Computed values

LiAg3Te4 (Pnma) by HSE06 hybrid DFT → calculated energy band gap 0.96 eV
SnAl2Sb2 (No. 62) by HSE06+D3 → calculated energy band gap 1.17 eV
Li2SnBi (Fm-3m) by r2SCAN+rVV10 → calculated energy band gap 0.00 eV
ZnCuLaP2 (No. 156) by r2SCAN meta-GGA → calculated energy band gap 0.26 eV
CuBaSF (No. 129) by r2SCAN meta-GGA → calculated energy band gap 1.86 eV [experiment: band gap 3.2 eV (P4/nmm, 298 K, bulk, undoped)]
SrCdO2 (P63mc) by r2SCAN meta-GGA → calculated energy band gap 1.66 eV
SnLi2Se3 (No. 9) by HSE06 hybrid DFT → calculated energy band gap 2.17 eV
HgTl2GeS4 (No. 121) by HSE06 hybrid DFT → calculated energy band gap 1.55 eV
Ca2N (No. 166) by r2SCAN+rVV10 → calculated energy band gap 0.00 eV
ZnAl2As4 (C2/c) by r2SCAN meta-GGA → calculated energy band gap 1.53 eV
NiP2 (No. 58) by r2SCAN meta-GGA → calculated energy band gap 0.00 eV [experiment: NiP2 (monoclinic, C2/c): band gap 0.5 eV (polycrystal, thermal gap extrapolated to 0 K, resistivity vs temperature)]
monoclinic AlGaO3 by HSE06 hybrid DFT → calculated energy band gap 5.14 eV [experiment: AlGaO3 (alloy, R-3c): band gap 6.45 eV (film, XPS energy-loss onset)]
MgCaGe2O6 (No. 15) by DD-r2SCANH with spin-orbit coupling → calculated energy band gap 6.93 eV
La2GeI2 (No. 166) by HSE06 hybrid DFT → calculated energy band gap 0.70 eV
Ga3Cu2Se4Br3 (No. 6) by HSE06 hybrid DFT → calculated energy band gap 1.84 eV
VK3O4 (No. 121) by HSE06 hybrid DFT → calculated energy band gap 5.45 eV